{"compound": "Fe₅NiPt₄", "space_group": "Pmmm, No. 47", "method": "DFT-PBEsol", "lattice constant a [Å]": 2.663, "lattice constant b [Å]": 3.676, "lattice constant c [Å]": 13.22, "density [g/cm³]": 14.35, "mean distance to the nearest neighbour [Å]": 2.564, "mean distance from Pt to its 12 nearest neighbours [Å]": 2.650}
{"compound": "Cu₅Sc", "space_group": "P6/mmm, No. 191", "method": "DFT-r2SCAN", "lattice constant a [Å]": 4.842, "lattice constant c [Å]": 4.039}
{"compound": "h-BN", "space_group": "P63/mmc", "system": "Ga substituting for B, 12.5% Ga", "method": "r2SCAN+rVV10", "lattice constant a [Å]": 2.557, "lattice constant c [Å]": 6.232, "mean distance from the doped site to its 3 nearest neighbours [Å]": 1.777, "change in volume per atom [%]": -0.164}
{"compound": "Ag3SiTe4", "space_group": "Pmn21", "method": "DFT-r2SCAN", "lattice constant a [Å]": 8.599, "lattice constant b [Å]": 7.669, "lattice constant c [Å]": 7.384}
{"compound": "Ag₂Cu", "space_group": "P3̄m1, No. 164", "system": "Au_Ag (site 2 of 3), 1-in-24 replacement", "method": "DFT-r2SCAN", "lattice constant a [Å]": 2.831, "lattice constant c [Å]": 20.09, "mean distance from the doped site to its 12 nearest neighbours [Å]": 2.874, "change in volume per atom [%]": 0.083}
{"compound": "CaNi2P4", "space_group": "Fddd", "method": "DFT-r2SCAN", "lattice constant a [Å]": 5.133, "lattice constant b [Å]": 9.253, "lattice constant c [Å]": 19.02, "density [g/cm³]": 4.138, "mean distance to the nearest neighbour [Å]": 2.312, "shortest distance between two atoms [Å]": 2.188}
{"compound": "Ba₅Mg₄Sr", "space_group": "P4/mmm, No. 123", "system": "Sn_Mg (site 1 of 2), 1-in-16 replacement", "method": "DFT-r2SCAN", "lattice constant a [Å]": 4.381, "mean distance from the doped site to its 8 nearest neighbours [Å]": 3.697, "change in volume per atom [%]": -0.638}
{"compound": "HfNi₆Sn", "space_group": "P4/mmm, No. 123", "method": "DFT-r2SCAN", "lattice constant a [Å]": 3.697, "lattice constant c [Å]": 7.352}
{"compound": "AlCuRh₂", "space_group": "Fm3̄m, No. 225", "method": "DFT-r2SCAN", "lattice constant a [Å]": 5.919, "density [g/cm³]": 9.493, "mean distance to the nearest neighbour [Å]": 2.563, "shortest distance between two atoms [Å]": 2.563}
{"compound": "FeSb₂Y₆", "space_group": "P6̄2m, No. 189", "system": "Si_Sb, 1-in-6 replacement", "method": "DFT-PBEsol", "lattice constant a [Å]": 8.050, "lattice constant c [Å]": 4.097, "mean distance from the doped site to its 9 nearest neighbours [Å]": 3.103, "change in volume per atom [%]": -1.415}
{"compound": "LiSnBr3", "space_group": "R3c", "method": "DFT-HSE06", "lattice constant a [Å]": 7.377, "lattice constant c [Å]": 19.66}
{"compound": "ClCuIn₂Se₃", "space_group": "P1, No. 1", "system": "Hg_In (site 1 of 2), 1-in-10 replacement", "method": "DFT-r2SCAN", "lattice constant a [Å]": 5.719, "lattice constant b [Å]": 5.838, "lattice constant c [Å]": 6.968, "mean distance from the doped site to its 4 nearest neighbours [Å]": 2.732, "change in volume per atom [%]": -0.816}
{"compound": "CoInMn₂", "space_group": "F4̄3m, No. 216", "system": "Pb_In, 1-in-8 replacement", "method": "DFT-PBEsol", "remark": "doubtful", "lattice constant a [Å]": 5.975, "mean distance from the doped site to its 8 nearest neighbours [Å]": 2.610, "change in volume per atom [%]": 0.750}
{"compound": "In₆Ir", "space_group": "P4/mmm, No. 123", "system": "Cd_In (site 1 of 3), 1-in-24 replacement", "method": "DFT-r2SCAN", "lattice constant a [Å]": 4.579, "lattice constant c [Å]": 8.001, "mean distance from the doped site to its 12 nearest neighbours [Å]": 3.289, "change in volume per atom [%]": -0.524}
{"compound": "wurtzite-derived Mg₂N₃P", "system": "Co_P, Co doping level: 8.33%", "method": "DFT-HSE06", "lattice constant a [Å]": 9.719, "lattice constant b [Å]": 5.653, "lattice constant c [Å]": 4.721, "mean distance from the doped site to its 4 nearest neighbours [Å]": 1.741, "change in volume per atom [%]": 0.571}
{"compound": "C₃In₂N₃Zr₈", "space_group": "P3̄m1, No. 164", "system": "W_Zr (next to 6 C), 1-in-24 replacement", "method": "DFT-r2SCAN", "lattice constant a [Å]": 3.309, "lattice constant c [Å]": 25.41, "mean distance from the doped site to its 6 nearest neighbours [Å]": 2.290, "change in volume per atom [%]": -1.188}
{"compound": "AlAuCu", "space_group": "Ama2, No. 40", "method": "DFT-r2SCAN", "lattice constant a [Å]": 4.518, "lattice constant b [Å]": 4.639, "lattice constant c [Å]": 8.224}
{"compound": "gallium monoarsenide", "space_group": "Cmc2₁, No. 36", "method": "DFT-r2SCAN", "lattice constant a [Å]": 3.994, "lattice constant b [Å]": 6.917, "lattice constant c [Å]": 6.588, "density [g/cm³]": 5.279, "mean distance to the nearest neighbour [Å]": 2.451, "mean distance from As to its 4 nearest neighbours [Å]": 2.454, "observed": "GaAs (zincblende, F-43m): density = 5.316 g/cm³ (300 K)"}
{"compound": "Mn₈MoW₃", "space_group": "P3m1, No. 156", "method": "DFT-r2SCAN", "lattice constant a [Å]": 4.676, "lattice constant c [Å]": 7.684}
{"compound": "perovskite yttrium orthoscandate", "system": "Re_Sc, 1-in-8 replacement", "method": "DFT-HSE06", "lattice constant a [Å]": 5.724, "lattice constant b [Å]": 7.854, "lattice constant c [Å]": 5.397, "mean distance from the doped site to its 6 nearest neighbours [Å]": 2.087, "change in volume per atom [%]": -0.532}
{"compound": "HfO₆Sr₂Ti", "space_group": "C2/m, No. 12", "system": "vanadium replacing titanium, 1-in-4 replacement", "method": "DFT-HSE06", "lattice constant a [Å]": 9.735, "lattice constant b [Å]": 5.648, "lattice constant c [Å]": 5.668, "mean distance from the doped site to its 6 nearest neighbours [Å]": 1.936, "change in volume per atom [%]": -0.435}
{"compound": "Bi₄Ca₁₀O₃", "space_group": "I4/mmm, No. 139", "method": "DFT-PBEsol", "lattice constant a [Å]": 4.729, "lattice constant c [Å]": 36.28}
{"compound": "Au", "space_group": "Fm-3m", "system": "Zr substituting for Au, 1 in 27", "method": "DFT-r2SCAN", "lattice constant a [Å]": 4.136, "mean distance from the doped site to its 12 nearest neighbours [Å]": 2.906, "change in volume per atom [%]": 0.915}
{"compound": "KGdPdO3", "space_group": "C2/m", "method": "DFT-PBEsol", "lattice constant a [Å]": 12.93, "lattice constant b [Å]": 3.879, "lattice constant c [Å]": 7.320, "density [g/cm³]": 6.552, "mean distance to the nearest neighbour [Å]": 2.138, "β of the conventional cell [°]": 104.5, "observed": "a = 13.021, b = 3.91, c = 7.321 Å (294 K, X-ray diffraction, on the paper's own axes)"}
{"compound": "As₂B₃Ga₂N₃", "space_group": "Cm, No. 8", "system": "Ge_As (3-fold site), Ge doping level: 25%", "method": "DFT-r2SCAN", "lattice constant a [Å]": 10.51, "lattice constant b [Å]": 3.008, "lattice constant c [Å]": 7.762, "mean distance from the doped site to its 3 nearest neighbours [Å]": 2.031, "change in volume per atom [%]": -0.491}
{"compound": "platinum dibismuthide", "space_group": "P3̄m1, No. 164", "system": "Sb_Bi, Sb doping level: 16.7%", "method": "DFT-r2SCAN", "lattice constant a [Å]": 4.146, "lattice constant c [Å]": 5.465, "mean distance from the doped site to its 3 nearest neighbours [Å]": 2.655, "change in volume per atom [%]": -1.296}
{"compound": "platinum monoboride", "space_group": "Fmmm, No. 69", "method": "DFT-r2SCAN", "lattice constant a [Å]": 5.399, "lattice constant b [Å]": 5.400, "lattice constant c [Å]": 7.522, "density [g/cm³]": 12.47, "mean distance to the nearest neighbour [Å]": 1.936, "mean distance from Pt to its 4 nearest neighbours [Å]": 2.168, "observed": "PtB (hexagonal, P63/mmc): density = 17.25 g/cm³ (theoretical density from lattice)"}
{"compound": "Ra2VNbO6", "space_group": "I4/mmm", "method": "DFT-PBEsol", "remark": "not the ground state", "lattice constant a [Å]": 5.732, "lattice constant c [Å]": 8.108}
{"compound": "In7As6Sb", "space_group": "P1", "method": "DFT-r2SCAN", "lattice constant a [Å]": 4.368, "lattice constant b [Å]": 9.751, "lattice constant c [Å]": 10.69}
{"compound": "Tl8Al", "space_group": "C2/m", "method": "DFT-PBEsol", "lattice constant a [Å]": 11.85, "lattice constant b [Å]": 11.54, "lattice constant c [Å]": 3.817, "density [g/cm³]": 11.16, "mean distance to the nearest neighbour [Å]": 3.228, "mean distance from Al to its 8 nearest neighbours [Å]": 3.189}
{"compound": "As₁₈In₁₇Lu", "space_group": "R3m, No. 160", "method": "DFT-HSE06", "lattice constant a [Å]": 12.97, "lattice constant c [Å]": 21.26}
{"compound": "NScTi", "space_group": "Pnma, No. 62", "method": "DFT-r2SCAN", "lattice constant a [Å]": 5.337, "lattice constant b [Å]": 3.157, "lattice constant c [Å]": 10.16}